Simulation summary

r2SCAN+rVV10 run on chalcopyrite TlAgSe2 in I-42d finished: B0 = 49 GPa
r2SCAN+U run on monoclinic Zn2CoSiO5 in C2/m finished: B0 = 121 GPa
r²SCAN run on orthorhombic Ba2CaBi2 in Cmc2_1 finished: B0 = 25 GPa
r²SCAN run on monoclinic Ho2Cr2C3 in C2/m finished: B0 = 160 GPa
r²SCAN run on β-LaSc3(BO3)4 in R32 finished: B0 = 160 GPa
r²SCAN run on trigonal Sr3MgTa2O9 in P-3m1 finished: B0 = 155 GPa
r2SCAN+D4 run on rhombohedral Sc4Ir3 in R-3m finished: B0 = 140 GPa
r2SCAN+D4 run on 1T-RhTe2 finished: B0 = 58 GPa
r2SCAN+rVV10 run on hexagonal Tb4TeS3 in P6_3/mmc finished: B0 = 95 GPa
r²SCAN run on hexagonal Sc10As3Te3 in P-62m finished: B0 = 85 GPa
r2SCAN+rVV10 run on scheelite-type CaMoO4 finished: B0 = 90 GPa; vs expt.: bulk modulus = 82 GPa (high-pressure X-ray diffraction)
r2SCAN+U run on triclinic MgFeBr4 in P-1 finished: B0 = 15 GPa